First-principles data

According to r2SCAN, BaMgCu (P4/nmm) (+1% biaxial strain in the (001) plane) has a cell parameter a of 4.398 angstrom, a c of 9.418 angstrom, a density ρ of 4.106 g/cm³, a mean distance to the closest neighbouring atom of 2.960 angstrom, a shortest Mg nearest-neighbour distance of 2.738 angstrom and a largest Mg–ligand distance in the first coordination shell of 3.110 angstrom.
At the HSE06 level, potassium tetrachloroplumbate(II) (K2PbCl4) (No. 12) ((001)-plane biaxial strain: +1.6%) shows a cell parameter a of 14.74 angstrom, a lattice constant b of 4.253 angstrom, a c of 8.803 angstrom, a density ρ of 3.070 g/cm³, a mean distance to the closest neighbouring atom of 2.992 angstrom and a shortest Cl nearest-neighbour distance of 2.836 angstrom.
According to rev-vdW-DF2, Cr1 Mn1 Se4 (No. 12) has a cell parameter a of 12.78 angstrom, a lattice constant b of 3.505 angstrom, a c of 6.081 angstrom, a density ρ of 5.862 g/cm³, a mean distance to the closest neighbouring atom of 2.470 angstrom and an angle between the a and c axes of the conventional cell of 118.4 degrees.
According to PBEsol, Co2 Ga1 Hf2 Pt2 Zn1 (No. 115) has a cell parameter a of 4.396 angstrom, a c of 6.104 angstrom, a density ρ of 14.08 g/cm³, a mean distance to the closest neighbouring atom of 2.673 angstrom, a shortest Hf nearest-neighbour distance of 2.670 angstrom and a largest Hf–ligand distance in the first coordination shell of 2.682 angstrom.
At the r2SCAN level, Cs2CaClI3 (Immm) shows a cell parameter a of 5.403 angstrom, a lattice constant b of 6.145 angstrom, a c of 19.68 angstrom, a density ρ of 3.670 g/cm³ and a mean distance to the closest neighbouring atom of 3.220 angstrom.
According to r2SCAN, Rh5 Ta3 (No. 65) ((010)-plane biaxial strain: -2.4%) has a cell parameter a of 7.393 angstrom, a lattice constant b of 8.354 angstrom, a c of 3.868 angstrom, a density ρ of 14.70 g/cm³, a mean distance to the closest neighbouring atom of 2.636 angstrom and a shortest Ta nearest-neighbour distance of 2.583 angstrom.
At the PBEsol level, Ge1 Hg1 Te1 (No. 12) (at a pressure of 1 GPa) shows a cell parameter a of 19.04 angstrom, a lattice constant b of 3.994 angstrom, a c of 4.366 angstrom, a density ρ of 8.020 g/cm³, a mean distance to the closest neighbouring atom of 2.818 angstrom and a shortest Hg nearest-neighbour distance of 2.882 angstrom.
According to r2SCAN, Ge4 Zr3 (No. 63) ((100)-plane biaxial strain: -1%) has a cell parameter a of 3.805 angstrom, a lattice constant b of 9.958 angstrom, a c of 13.73 angstrom, a density ρ of 7.205 g/cm³, a mean distance to the closest neighbouring atom of 2.686 angstrom and a shortest Ge nearest-neighbour distance of 2.595 angstrom.
As measured, C28H30O2S2 (P-1) has a = 5.118, b = 7.873, c = 15.815 Å (single crystal, 293 K, single-crystal X-ray diffraction, on the paper's own axes). According to r2SCAN+D3(BJ), C28H30O2S2 (No. 2) (at a pressure of 2 GPa) has a cell parameter a of 4.709 angstrom, a lattice constant b of 7.559 angstrom, a c of 14.56 angstrom, a density ρ of 1.504 g/cm³, a mean distance to the closest neighbouring atom of 1.165 angstrom and a shortest C nearest-neighbour distance of 1.079 angstrom.
According to HSE06, KMgBiCl6 (P312) (at 3 GPa) has a cell parameter a of 6.715 angstrom, a c of 6.182 angstrom, a density ρ of 3.337 g/cm³ and a mean distance to the closest neighbouring atom of 2.554 angstrom.
According to HSE06, CaPdO3 (P63/mmc) (at 4 GPa) has a cell parameter a of 5.194 angstrom, a c of 5.223 angstrom, a density ρ of 5.294 g/cm³, a mean distance to the closest neighbouring atom of 2.096 angstrom, a shortest O nearest-neighbour distance of 1.971 angstrom and a largest O–ligand distance in the first coordination shell of 1.971 angstrom.
According to r2SCAN+rVV10, C2 Si2 Sn1 (No. 160) has a cell parameter a of 3.182 angstrom, a c of 49.54 angstrom, a density ρ of 4.562 g/cm³ and a mean distance to the closest neighbouring atom of 1.944 angstrom.
According to PBEsol, Br1 Eu2 H3 (No. 164) has a cell parameter a of 3.965 angstrom, a c of 6.881 angstrom, a density ρ of 6.858 g/cm³ and a mean distance to the closest neighbouring atom of 2.477 angstrom.
According to r2SCAN, ordered Ta0.5Nb0.5Pd2 (No. 65) has a cell parameter a of 4.753 angstrom, a lattice constant b of 8.416 angstrom, a c of 4.753 angstrom, a density ρ of 12.22 g/cm³, a mean distance to the closest neighbouring atom of 2.742 angstrom and a shortest Nb nearest-neighbour distance of 2.743 angstrom.
Experimentally, unstrained O4 Se1 Te1 (Cc) has a density of 4.927 g/cm³ (X-ray diffraction). According to r2SCAN, O4 Se1 Te1 (No. 46) ((100)-plane biaxial strain: -3%) has a cell parameter a of 6.765 angstrom, a lattice constant b of 12.17 angstrom, a c of 4.297 angstrom, a density ρ of 5.078 g/cm³, a mean distance to the closest neighbouring atom of 1.777 angstrom and a shortest Te nearest-neighbour distance of 1.908 angstrom.
According to r2SCAN, Ag2 Ba1 P2 Sr1 (No. 164) has a cell parameter a of 4.452 angstrom, a c of 8.633 angstrom, a density ρ of 5.633 g/cm³ and a mean distance to the closest neighbouring atom of 2.829 angstrom.